Calculated properties

Ba2H3NO6 (No. 189) by PBE+D3(BJ) → mean atomic volume 13.4 A^3/atom [experiment: volume 13.09 Å³/atom (150 K, diffraction)]
InGaAlSb3 (Imm2), (010) surface, 6.7 Å film by DFT-LDA (remark: doubtful) → work function 4.72 eV
ordered Zr0.5Ti0.5O2 (No. 7), (010) surface, 5.0 Å thick by DFT (PBE) → CBM depth below vacuum 4.48 eV
ordered Zr0.5Ti0.5N (No. 187) by DFT-LDA → theoretical E_g 0.00 eV